{"compound": "Mo6SnMg3O16", "space_group": "R-3m", "method": "r2SCAN", "E_form [eV atom⁻¹]": -2.22}
{"compound": "α-SnSe", "method": "r²SCAN+rVV10", "computed direct band gap [eV]": 1.13, "experiment": "smallest direct gap = 1.05 eV (orthorhombic layered Pmcn, 300 K, polarised white-light reflection/transmission)"}
{"compound": "Be3MgS4", "space_group": "Pmn2_1", "method": "a calculation of effective masses (r²SCAN on HSE06's structure, without spin-orbit coupling)", "VB1–VB2 splitting at the VBM [eV]": 0.06}
{"compound": "Ti2Al3Y3O12", "space_group": "Ia-3d", "method": "HSE06", "computed band gap Eg [eV]": 2.63}
{"compound": "Sn5Pt5Nb4", "space_group": "I-4", "system": "He(i) defect", "method": "r2SCAN", "remark": "in a cell of 14 atoms", "Eb of one added He atom [eV]": -0.62, "volume change on inserting one He atom [Å^3]": 2.3}
{"compound": "Zr3ScC4", "space_group": "Pm-3m", "method": "r2SCAN", "shear modulus [GPa]": 146, "Young's modulus E [GPa]": 358}
{"compound": "Mn4PtB4", "space_group": "Immm", "method": "r2SCAN", "ρ [g/cm^3]": 8.90, "E_hull (compound itself excluded from the hull) [meV atom⁻¹]": 33, "cohesion energy [eV atom⁻¹]": 5.28, "DOS(EF) [per eV per atom]": 0.32}
{"compound": "SrRb2XeO6", "space_group": "Fm-3m", "method": "r2SCAN", "E_form [eV atom⁻¹]": -0.99}
{"compound": "Ti5Li11O16", "space_group": "P-1", "method": "r2SCAN", "E_form [eV atom⁻¹]": -2.76}
{"compound": "Al4La7RbSi4As2Te2", "space_group": "R-3m", "method": "r²SCAN+rVV10", "E_surf for the lowest-energy termination of the most easily formed face [J/m²]": 0.54}
{"compound": "Mn4CoAs4", "space_group": "I4/m", "method": "r2SCAN", "ρ [g/cm^3]": 6.37, "cohesion energy [eV atom⁻¹]": 3.61, "DOS(EF) [per eV per atom]": 0.21}
{"compound": "BaAgC4", "space_group": "P6/mmm", "method": "r²SCAN+rVV10", "bulk modulus K [GPa]": 88}
{"compound": "ZrO2", "space_group": "P2_1/m", "method": "r2SCAN", "cell volume per atom [Å³/atom]": 11.9, "experiment": "ZrO2 (P21/c): volume = 11.72 Å³/atom (diffraction)"}
{"compound": "Ga2Cu2Ca2Ba2O6SeS", "space_group": "Pmma", "method": "HSE06+D3", "net magnetization [μB/atom]": 0.00}
{"compound": "GaTe", "space_group": "R-3m", "method": "HSE06", "computed band gap Eg [eV]": 0.80, "experiment": "GaTe (C2/m): band gap = 1.65 eV (micro-photoluminescence)"}
{"compound": "InLi6N3", "space_group": "P-1", "method": "r2SCAN", "ρ [g/cm^3]": 3.39, "cohesion energy [eV atom⁻¹]": 3.04}
{"compound": "ordered In0.25Al0.75Sb", "space_group": "P-4m2", "method": "r²SCAN+rVV10", "ρ [g/cm^3]": 4.65, "cohesion energy [eV atom⁻¹]": 3.35}
{"compound": "V4Li2O11", "space_group": "C2/m", "system": "(001) facet, alternative slab cut", "method": "r²SCAN+U+rVV10", "remark": "perhaps lowered by a distortion", "specific surface energy [J/m²]": 0.61}
{"compound": "ScTlO3", "space_group": "R-3", "method": "HSE06", "net magnetization [μB/atom]": 0.00}
{"compound": "CdCa4O5", "space_group": "R-3m", "method": "HSE06", "net magnetization [μB/atom]": 0.00}
{"compound": "Ti2CaO5", "space_group": "P2_1", "method": "HSE06", "cell volume per atom [Å³/atom]": 11.2}
{"compound": "CrSn2O4(PO4)2", "space_group": "P-1", "method": "r²SCAN+rVV10", "shear modulus [GPa]": 33, "Young's modulus E [GPa]": 81}
{"compound": "columbite-type V2NiO6", "space_group": "Pbcn", "method": "r²SCAN+U", "shear modulus [GPa]": 75, "Young's modulus E [GPa]": 196}
{"compound": "GaInZnP4H4", "space_group": "I-4", "method": "HSE06", "Nv*K* for holes (HSE06)": 2.7, "HSE06 hole effective mass along the lightest direction [mₑ]": 0.81, "HSE06 hole effective mass along the heaviest direction [mₑ]": 0.92, "minimum vertical separation between the two highest valence bands near the VBM (HSE06) [eV]": 0.02, "assured hole Fermi surface complexity factor (HSE06)": 2.7, "assured HSE06 hole DOS effective mass [mₑ]": 1.64}
{"compound": "ordered GeSe1.5S0.5", "space_group": "C2", "method": "r²SCAN+rVV10", "cell volume per atom [Å³/atom]": 26.1}
{"compound": "K2S3O6", "space_group": "Pnma", "system": "P on S's site", "method": "the study of a defect (r²SCAN, against HSE06's band edges, with one trapped carrier's self-interaction removed)", "defect formation energy E_f (EF at midgap, most favorable chemical potentials) [eV]": 0.62}
{"compound": "Ti12SiO4N12", "space_group": "I-43m", "method": "r2SCAN", "ρ [g/cm^3]": 4.78, "E_hull (compound itself excluded from the hull) [meV atom⁻¹]": 59, "cohesion energy [eV atom⁻¹]": 6.57, "DOS(EF) [per eV per atom]": 0.23}
{"compound": "GaTi3", "space_group": "I4/mmm", "method": "r2SCAN", "bulk modulus K [GPa]": 114}
{"compound": "Al2BeSiO6", "space_group": "Cmce", "method": "r2SCAN", "bulk modulus K [GPa]": 220}
{"compound": "tetragonal TaGdBa2O6", "method": "r2SCAN", "remark": "the magnetic order is undecided", "net magnetization [μB/atom]": 0.70}
{"compound": "AlCu2Ca2", "space_group": "Immm", "method": "r2SCAN", "shear modulus [GPa]": 29, "Young's modulus E [GPa]": 73}
{"compound": "HgCuTi2", "space_group": "P4mm", "method": "r2SCAN", "remark": "with spin-orbit coupling", "E_hull (compound itself excluded from the hull) [meV atom⁻¹]": 34}